Simulation summary

Task: estimate the r²SCAN+rVV10 result for CaLaCuMnO₆ (Pc).
Answer: largest local moment 2.43 μB, saturation magnetization 0.00 T and energy advantage of parallel spin alignment over the best alternative arrangement -26 meV per magnetic atom

Task: estimate the r²SCAN+rVV10 result for Mn2Au3Sb3 (I-4m2).
Answer: largest local moment 4.28 μB, saturation magnetization 0.54 T, Fermi-level spin polarization magnitude 34 % and energy advantage of parallel spin alignment over the best alternative arrangement 23 meV per magnetic atom

Task: estimate the r²SCAN+U result for Ti₇Tc₃O₂₀ (I4₁md).
Answer: largest local moment 1.61 μB and saturation magnetization 0.11 T

Q: What does r²SCAN+rVV10 give for TaFe2As3 (C2/m)?
A: The largest local moment is 2.72 μB, the saturation magnetization is 0.63 T, the Fermi-level spin polarization magnitude is 35 % and the energy advantage of parallel spin alignment over the best alternative arrangement is 16 meV per magnetic atom.

Task: estimate the r²SCAN+U result for Mn₂MoF₇ (Cc).
Answer: largest local moment 4.16 μB, saturation magnetization 0.00 T and energy advantage of parallel spin alignment over the best alternative arrangement -17 meV per magnetic atom

Q: What does r²SCAN+U give for CuMn₂F₆ (C2/m)?
A: The largest local moment is 4.18 μB, the saturation magnetization is 0.96 T and the energy advantage of parallel spin alignment over the best alternative arrangement is -64.7 meV per magnetic atom.

Q: What does DFT (r2SCAN) give for B2 MnZn?
A: The largest local moment is 3.83 μB, the saturation magnetization is 0.00 T, the Fermi-level spin polarization magnitude is 0.00 % and the energy advantage of parallel spin alignment over the best alternative arrangement is -25 meV per magnetic atom.
Experiment gives Mn0.50Zn0.50 (alloy, β1, CsCl type, Pm-3m) an ordered moment of 3.4 μB (for Mn, canted, total Mn moment, neutron diffraction).

Task: estimate the r²SCAN+U result for Ni₃Fe₂TiO₈ (P2).
Answer: largest local moment 3.68 μB, saturation magnetization 0.00 T and energy advantage of parallel spin alignment over the best alternative arrangement -114.3 meV per magnetic atom
Measurements on Ni1.5FeTi0.5O4 (alloy, spinel, Fd-3m) find a saturation moment per atom of 0.207 μB (from measurements above 20 K).

Q: What does r²SCAN+rVV10 give for MgMn₂Rh₂P₄ (P2₁/m)?
A: The largest local moment is 2.98 μB, the saturation magnetization is 0.00 T, the Fermi-level spin polarization magnitude is 0.00 % and the energy advantage of parallel spin alignment over the best alternative arrangement is -113.7 meV per magnetic atom.

Task: estimate the DFT (r2SCAN) result for Mn₃ReO₈ (P3̄m1).
Answer: largest local moment 3.03 μB and energy advantage of parallel spin alignment over the best alternative arrangement -58.2 meV per magnetic atom

Q: What does DFT (r2SCAN) give for CdMn2S3 (Cc)?
A: The largest local moment is 4.14 μB, the saturation magnetization is 0.00 T and the energy advantage of parallel spin alignment over the best alternative arrangement is -125 meV per magnetic atom.

Task: estimate the DFT (PBEsol) result for Sc2Mn3Fe (P63/mmc).
Answer: largest local moment 0.96 μB, saturation magnetization 0.21 T, Fermi-level spin polarization magnitude 0.00 % and energy advantage of parallel spin alignment over the best alternative arrangement 34 meV per magnetic atom

Task: estimate the DFT (r2SCAN) result for manganochromite (MnCr₂O₄).
Answer: largest local moment 3.93 μB, saturation magnetization 0.31 T and energy advantage of parallel spin alignment over the best alternative arrangement -46 meV per magnetic atom
In the lab, it shows a saturation moment per atom of 0.171 μB (spinel).

Q: What does r²SCAN+rVV10 give for Rh3V2O10 (P-421m) (remark: the magnetic order is undecided)?
A: The largest local moment is 0.24 μB, the saturation magnetization is 0.07 T and the Fermi-level spin polarization magnitude is 9 %.

Task: estimate the r²SCAN+U result for ZnV7O12 (P1) (remark: the magnetic order is undecided).
Answer: largest local moment 1.54 μB, saturation magnetization 0.77 T and energy advantage of parallel spin alignment over the best alternative arrangement 0.0 meV per magnetic atom

Task: estimate the DFT (r2SCAN) result for Ba₂CaY₂C₃ (P2₁/m).
Answer: largest local moment 0.10 μB, saturation magnetization 0.00 T and Fermi-level spin polarization magnitude 0.00 %

Q: What does DFT (r2SCAN) give for Ni₉Sn (Cmmm) (remark: the magnetic order is undecided)?
A: The largest local moment is 0.86 μB, the saturation magnetization is 0.53 T, the Fermi-level spin polarization magnitude is 69 % and the energy advantage of parallel spin alignment over the best alternative arrangement is 0.0 meV per magnetic atom.

Task: estimate the r²SCANh result for CeSc(BH₄)₆ (Fm3̄) (remark: the magnetic order is undecided).
Answer: largest local moment 0.96 μB, saturation magnetization 0.04 T and energy advantage of parallel spin alignment over the best alternative arrangement 0.0 meV per magnetic atom

Q: What does DFT (r2SCAN) give for Ba2MnAlN3 (Cmce)?
A: The largest local moment is 2.25 μB, the saturation magnetization is 0.00 T and the energy advantage of parallel spin alignment over the best alternative arrangement is -123 meV per magnetic atom.

Task: estimate the DFT (r2SCAN) result for Co6NiGe (Fm-3m).
Answer: largest local moment 1.85 μB, saturation magnetization 1.45 T, Fermi-level spin polarization magnitude 68 % and energy advantage of parallel spin alignment over the best alternative arrangement 47 meV per magnetic atom

Task: estimate the DFT (r2SCAN) result for Gd3O4 (Pnma).
Answer: largest local moment 6.99 μB, saturation magnetization 0.00 T and energy advantage of parallel spin alignment over the best alternative arrangement -33 meV per magnetic atom

Q: What does DFT (r2SCAN) give for NbMoO₂ (Pmn2₁) (remark: the magnetic order is undecided)?
A: The largest local moment is 0.44 μB, the saturation magnetization is 0.17 T, the Fermi-level spin polarization magnitude is 22 % and the energy advantage of parallel spin alignment over the best alternative arrangement is -1 meV per magnetic atom.

Q: What does DFT (r2SCAN) give for Fe₂IrPt₂ (I4/mmm)?
A: The largest local moment is 3.29 μB, the saturation magnetization is 0.00 T, the Fermi-level spin polarization magnitude is 0.00 % and the energy advantage of parallel spin alignment over the best alternative arrangement is -109 meV per magnetic atom.

Q: What does r²SCAN+U give for FeO (C2/c)?
A: The largest local moment is 3.37 μB, the saturation magnetization is 0.00 T and the energy advantage of parallel spin alignment over the best alternative arrangement is -61 meV per magnetic atom.
As measured, FeO (Fm-3m) has an ordered moment of 4.03 μB (for Fe, for the composition Fe₀.₉₉O, at 8 K, by neutron diffraction, on a powder).

Task: estimate the r²SCAN+rVV10 result for La₂Co₂S₅ (P2₁/c) (remark: the magnetic order is undecided).
Answer: largest local moment 2.15 μB, saturation magnetization 0.00 T, Fermi-level spin polarization magnitude 0.00 % and energy advantage of parallel spin alignment over the best alternative arrangement -93 meV per magnetic atom

Task: estimate the r²SCAN+U result for NaTlRhMo₂O₃(PO₄)₃ (Pmn2₁).
Answer: largest local moment 0.44 μB, saturation magnetization 0.00 T and energy advantage of parallel spin alignment over the best alternative arrangement -70 meV per magnetic atom

Task: estimate the r²SCAN+rVV10 result for Y₂Sc₂ZrP₃ (P3̄m1) (remark: the magnetic order is undecided).
Answer: largest local moment 0.13 μB, saturation magnetization 0.06 T and Fermi-level spin polarization magnitude 20 %

Q: What does DFT (r2SCAN) give for Ti7WCo16Si8 (Fm-3m)?
A: The largest local moment is 1.26 μB, the saturation magnetization is 0.56 T, the Fermi-level spin polarization magnitude is 100 % and the energy advantage of parallel spin alignment over the best alternative arrangement is 166 meV per magnetic atom.

Task: estimate the r²SCAN+U result for Cu₃Fe₃Sc₅CrO₁₅ (P31m).
Answer: largest local moment 3.78 μB, saturation magnetization 0.00 T and energy advantage of parallel spin alignment over the best alternative arrangement -186 meV per magnetic atom

Task: estimate the DFT (r2SCAN) result for LaV₃SiBi (Amm2).
Answer: largest local moment 1.69 μB, saturation magnetization 0.07 T and Fermi-level spin polarization magnitude 22 %

Task: estimate the DFT (r2SCAN) result for TiIr₂O₆ (P4̄2₁m) (remark: the magnetic order is undecided).
Answer: largest local moment 0.22 μB, saturation magnetization 0.09 T, Fermi-level spin polarization magnitude 5 % and energy advantage of parallel spin alignment over the best alternative arrangement -1 meV per magnetic atom

Q: What does DFT (r2SCAN) give for Sr8Co3Ga4CrAs4O12 (P-42m)?
A: The largest local moment is 2.44 μB, the saturation magnetization is 0.00 T and the Fermi-level spin polarization magnitude is 0.00 %.